Calculated properties

We ran SevenNet-l3i5 (machine-learned potential) on In9LaCa2 (space group I4/mmm) and found that its volume is 26.9 Å³ per atom.

When monoclinic TaInO4 (-0.5% biaxial strain in the (001) plane) is calculated with hybrid DFT (HSE06), the calculated smallest direct gap is 5.507 eV, the energy relative to the unstrained cell is 0.709 meV/atom and the mean in-plane stress, positive in tension is -1.580 GPa.

When alpha-MnMoO4-type VCrO4 (at 4.5 GPa) is calculated with hybrid DFT (HSE06), the magnetic moment is 0.50 μB per atom.

As measured, SnBaO3 (Pm-3m) has an electron mass of 0.4 m_e (film, 298 K, from thermopower versus carrier density, La-doped, thermopower modulation). When SnBaO3 (space group P4/mmm) (on the lattice of BaTiO3) is calculated with WC, the electron effective mass is 0.22 electron masses.

When ZrMo4STe9 (space group Cm) is calculated with rVV10, the formation energy is -0.33 eV per atom.

We ran hybrid DFT (HSE06) on GaPtHfLi (space group F-43m) and found that its onset of strong absorption (10 per μm) is 2.585 eV, its reflectance at 589 nm is 39.91 % and its refractive index at 589 nm is 4.431.

When Sc2CdSiO6 (space group R3) (on the lattice of CdIn2SiO6) is calculated with DFT (r2SCAN), the electron effective mass is 0.58 electron masses.

When Al2Ga3V3 (space group Pmmm) is calculated with DFT (PBEsol), the elastic Debye temperature is 467.3 K.

When ordered Ge0.5Sn0.5S0.25Te0.75 (space group P4mm) is calculated with PET-OMat-S (machine-learned potential), the volume is 28.7 Å³ per atom.

When VCu2NaSe4 (space group P-42m) is calculated with hybrid DFT (HSE06), the lattice constant a is 5.640 Å, the lattice constant c is 7.155 Å, the density is 3.771 g/cm³ and the mean distance to the nearest neighbour is 2.407 Å.

We ran sX-LDA on Mo2HfSe8 (space group P-3m1) and found that its electron effective mass is 0.66 electron masses.

When K2Al3 (space group I4/mmm) (on the lattice of K2In3) is calculated with GW (G0W0 from PBE), the calculated band gap is 0.57 eV.

When Ga3AlNiCe (space group Cmcm) is calculated with hybrid DFT (HSE06), the formation energy is -0.59 eV per atom.

We ran TASK on InCu2BTe4 (space group I-4) and found that its hole mass (harmonic mean over directions) is 0.241 m_e.

We ran TASK on LiCd2GaS4 (space group I-42m) and found that its electron effective mass is 0.29 electron masses.

We ran AM05 on RuLiO3 (space group R-3) (remark: doubtful: the gap is so narrow that the bands may be crossed or inverted) and found that its calculated band gap is 0.04 eV.

When SrCaIrPtSn4 (space group Amm2) (-0.5% biaxial strain in the (001) plane) is calculated with HISS, the density of states within about 0.2 eV of the Fermi level is 0.282 states/eV per atom, the energy relative to the unstrained cell is 0.725 meV/atom and the mean in-plane stress, positive in tension is -1.058 GPa.

We ran DFT (PBEsol) on Ni2ZrMg (space group Fm-3m) and found that its density of states within about 0.4 eV of the Fermi level is 0.731 states/eV per atom.

When Ga2NiLu3Ge3 (space group P-62m) is calculated with PET-OMat-S (machine-learned potential), the lowest optical phonon at the zone centre (negative if imaginary) is 67.97 cm⁻¹.

In experiments on unstrained Co2Ta (Fd-3m), the volume is 12.59 Å³/atom (diffraction). We ran PET-OMat-S (machine-learned potential) on C14 Co2Ta (-0.5% biaxial strain in the (0001) plane) and found that its volume is 12.6 Å³ per atom.

In the lab, C22H14N2O2S (C2/c) shows a volume of 10.67 Å³/atom (293 K, diffraction). When C22H14N2O2S (space group C2/c) is calculated with rVV10, the volume is 10.3 Å³ per atom.

When HgNaS (space group C2/m) (on the lattice of NaHgSe) is calculated with WC, the calculated smallest direct gap is 1.709 eV.

We ran PET-MAD-S 1.6 (machine-learned potential) on NiPt2Si3 (space group R3m) (-1% biaxial strain in the (11-20) plane) and found that its volume is 15.3 Å³ per atom.

When IrF3 (space group R-3c) is calculated with mBJ, the calculated smallest direct gap is 2.614 eV.

When CrMg3N4 (space group C2/m) is calculated with hybrid DFT (HSE06), the mean distance from the Cr site to its 4 nearest neighbours is 1.728 Å.

We ran hybrid DFT (HSE06) on CuFeGe (space group Cmcm) and found that its calculated band gap is 0.00 eV.

We ran r²SCAN+SOC on PtIr2 (space group P-3m1) and found that its calculated band gap is 0.00 eV.

When AgIrS4 (space group P2/m) is calculated with vdW-DF-cx (remark: doubtful: the gap is so narrow that the bands may be crossed or inverted), the calculated smallest direct gap is 0.525 eV.

We ran DFT (r2SCAN) on Hf3Ti3CN2 (space group P31m) and found that its density of states within about 0.2 eV of the Fermi level is 0.905 states/eV per atom.

When HfSi2O6 (space group C222) (at 20 GPa) is calculated with DFT (r2SCAN), the volume is 10.3 Å³ per atom.

When AuCa2O2Cl (space group R-3m) (+1% biaxial strain in the (0001) plane) is calculated with DFT (r2SCAN), the energy relative to the unstrained cell is 1.510 meV/atom and the mean in-plane stress, positive in tension is 1.268 GPa.

We ran LDA+SOC on ZnRhTe (space group F-43m) (+2.4% biaxial strain in the (110) plane) and found that its mean Fermi velocity is 5.692 10⁵ m/s.